With PBE, we obtain for hexagonal NaSnP in No. 186 (ε_biax = +2% in the (10-10) plane) a calculated bandgap energy of 0.52 eV. In the lab, unstrained NaSnP (P63mc) shows an optical gap of 0.95 eV (from a Tauc plot for an indirect gap, at an unstated temperature, by diffuse reflectance).
With PBE, we obtain for L12 LuGa3 (+1.5% axial strain in the [111] direction) an electronic DOS in a window of about ±0.2 eV centered on the Fermi energy of 0.380 states/eV per atom, an average vF of 7.941 10⁵ m/s, an E(ε) − E(0) of 1.591 meV/atom and an axial stress under uniaxial loading (tensile positive) of 1.671 GPa.
With PBEsol, we obtain for SnGe in I-4m2 (at 4 GPa) a lattice constant a of 5.361 Å, a length of lattice vector c of 2.983 Å, a volumetric mass density of 7.412 g cm⁻³, a ⟨dNN⟩ of 2.782 Å and a min. NN distance for Sn of 2.782 Å.
Calculations on AlB2-type magnesium diboride (+1.5% axial strain in the [1-100] direction) with PBE yield an average volume per atom of 9.7 Å^3/atom. In the lab, unstrained MgB2 (P6/mmm) shows a volume of 9.68 Å³/atom (diffraction).